Calculated properties

r²SCAN run on TiAgF6 (space group P-1) finished: a-axis lattice constant = 5.046 Å, cell parameter along the c axis = 5.501 Å, density = 4.101 g/cm^3, ⟨dNN⟩ = 1.904 Å [measured: a = 5.16, b = 5.161, c = 5.675 Å (powder, on the paper's own axes)]
GGA-PBEsol run on MnPtS2 (space group R-3m), spins alternating (0001) planes finished: a-axis lattice constant = 3.079 Å, cell parameter along the c axis = 21.73 Å, density = 8.771 g/cm^3, ⟨dNN⟩ = 2.246 Å
r²SCAN run on Ni2CuIn5 (space group Imm2), at 12 GPa (remark: doubtful: the k-mesh, or the interpolation on it, may be too coarse) finished: a-axis lattice constant = 2.986 Å, lattice constant b = 4.164 Å
r²SCAN run on Zr2InN (space group P63/mmc), -0.8% biaxial strain in the (0001) plane finished: a-axis lattice constant = 3.267 Å, cell parameter along the c axis = 14.99 Å, density = 7.460 g/cm^3, ⟨dNN⟩ = 2.482 Å, shortest bond length from N to its first coordination sphere = 2.268 Å, first-shell N bond distance (max.) = 2.268 Å [measured: unstrained Zr2InN (MAX phase, P63/mmc): a = 3.27, c = 14.83 Å; unstrained Zr2InN (hexagonal, P63/mmc): density 7.53 g/cm³ (X-ray density)]
r²SCAN run on Ir2Ni2Cu2AlGa5 (space group I4mm), at 4 GPa finished: a-axis lattice constant = 4.206 Å, cell parameter along the c axis = 17.22 Å, density = 10.95 g/cm^3, ⟨dNN⟩ = 2.523 Å, shortest bond length from Ni to its first coordination sphere = 2.481 Å, first-shell Ni bond distance (max.) = 2.974 Å
HSE06+D3 run on urea (CH4N2O) finished: a-axis lattice constant = 5.514 Å, cell parameter along the c axis = 4.664 Å, density = 1.406 g/cm^3, ⟨dNN⟩ = 1.074 Å [measured: a = 5.584, c = 4.689 Å (123 K, diffraction)]
r²SCAN run on Ag12Al5Ga (space group P-62m) finished: a-axis lattice constant = 7.732 Å, cell parameter along the c axis = 5.734 Å, density = 8.385 g/cm^3, ⟨dNN⟩ = 2.754 Å
HSE06+D3 run on CSe2 (carbon diselenide) (space group P42/mnm), at 1.5 GPa finished: a-axis lattice constant = 5.281 Å, cell parameter along the c axis = 5.942 Å, density = 3.406 g/cm^3, ⟨dNN⟩ = 1.682 Å, shortest bond length from Se to its first coordination sphere = 1.682 Å, first-shell Se bond distance (max.) = 1.682 Å
r²SCAN run on Sr2Rh2GeSi (space group P4mm) finished: a-axis lattice constant = 4.109 Å, cell parameter along the c axis = 8.940 Å, density = 5.301 g/cm^3, ⟨dNN⟩ = 2.676 Å, shortest bond length from Rh to its first coordination sphere = 2.366 Å, first-shell Rh bond distance (max.) = 2.464 Å
r²SCAN run on SnGe (space group C2/m) finished: a-axis lattice constant = 6.208 Å, lattice constant b = 5.620 Å, cell parameter along the c axis = 6.153 Å, density = 6.857 g/cm^3, ⟨dNN⟩ = 2.725 Å, conventional unit-cell parameter β = 120.3 °
r²SCAN run on Sr2YSbO6 (space group P21/c), at 8 GPa finished: a-axis lattice constant = 5.731 Å, lattice constant b = 5.767 Å, cell parameter along the c axis = 9.919 Å, density = 5.966 g/cm^3, ⟨dNN⟩ = 2.095 Å, mean distance between the antimony site and the 6 closest atoms = 1.970 Å
r²SCAN run on Sc2PbZrO6 (space group R3) finished: a-axis lattice constant = 5.576 Å, cell parameter along the c axis = 14.65 Å, density = 6.117 g/cm^3, ⟨dNN⟩ = 2.111 Å